Ca2PdSn (P4/mmm) | r2SCAN+SOC (remark: doubtful) | density of states within about 0.2 eV of the Fermi level 0.327 states/eV per atom | mean Fermi velocity 7.981 10⁵ m/s
SrLaZn₂Sb₂ (P3̄m1), on the lattice of SrLaCu2Sb2 | DFT-LDA | density of states within about 0.2 eV of the Fermi level 0.561 states/eV per atom
Al₃BP₃Sb (P3m1) | BLYP | density of states within about 0.2 eV of the Fermi level 0.094 states/eV per atom
Fe₆TlGe (P4/mmm) | r2SCAN+rVV10 | density of states within about 0.2 eV of the Fermi level 0.485 states/eV per atom | spin polarisation near the Fermi level -12.97 % | largest spin moment on one atom 2.774 μB
LaGa₆Al (P4/mmm) | r²SCAN (remark: doubtful: the k-mesh, or the interpolation on it, may be too coarse) | density of states within about 0.2 eV of the Fermi level 0.358 states/eV per atom
Al₃N₂P (P3m1) | r²SCAN | density of states within about 0.2 eV of the Fermi level 0.083 states/eV per atom
Fe2Co3Ge (P-3m1) | GGA-PBEsol | density of states within about 0.2 eV of the Fermi level 0.863 states/eV per atom | spin polarisation near the Fermi level -57.11 % | shear modulus (Hill average) 87.66 GPa | Young's modulus (Hill average) 230.5 GPa | elastic constant C11 355.1 GPa | elastic constant C12 135.3 GPa
Hf₂Ti₂Ru (R3̄m) | LDA (VWN) | density of states within about 0.2 eV of the Fermi level 0.751 states/eV per atom
Ti2NbV2Fe (C2/m), -4.5% biaxial strain in the (100) plane | M11-L | density of states within about 0.2 eV of the Fermi level 0.843 states/eV per atom
CaGa₂Si₂ (P3̄m1), on the lattice of LaGa2Si2 | AM05 | density of states within about 0.2 eV of the Fermi level 0.327 states/eV per atom
Pb₂Sc₂STe₄ (R3m) | DFT-LDA | density of states within about 0.2 eV of the Fermi level 0.197 states/eV per atom
Ba2PdAuP2 (P-6m2), at 4 GPa | rev-vdW-DF2 (remark: doubtful: the average over energy may be far from the value at the Fermi level itself, and can even change the other way) | density of states within about 0.2 eV of the Fermi level 0.221 states/eV per atom
Sr₂Cr₃As₂O₂ (I4̄m2), at 4 GPa | r2SCAN+rVV10 | density of states within about 0.2 eV of the Fermi level 0.263 states/eV per atom | spin polarisation near the Fermi level 9.29 % | largest spin moment on one atom 3.278 μB [experiment: Sr2Cr3As2O2 (I4/mmm) at ambient pressure: ordered moment = 3.34 μB (for Cr, neutron powder diffraction)]
TiCr2 (Fd-3m), +1% uniaxial strain along [111], other dimensions held | r²SCAN | density of states within about 0.2 eV of the Fermi level 0.484 states/eV per atom | energy relative to the unstrained cell 1.347 meV/atom | uniaxial stress, positive in tension 3.232 GPa
ordered ZrS₁.₅Te₀.₅ (P3m1) | rVV10 | density of states within about 0.2 eV of the Fermi level 0.268 states/eV per atom | shear modulus (Hill average) 20.68 GPa | Young's modulus (Hill average) 51.87 GPa | elastic constant C11 104.1 GPa | elastic constant C12 24.04 GPa | elastic constant C13 12.49 GPa
PtPd₃ (P6̄m2), on the lattice of PtAu3 | GGA-PBEsol | density of states within about 0.2 eV of the Fermi level 2.477 states/eV per atom | mean Fermi velocity 2.234 10⁵ m/s | Drude plasma energy (mean over directions) 5.548 eV | Drude plasma energy (in the basal plane) 5.986 eV | Drude plasma energy (along c) 4.548 eV | resistivity times mean free path, ρλ (mean over directions) 4.961 10⁻¹⁶ Ω m²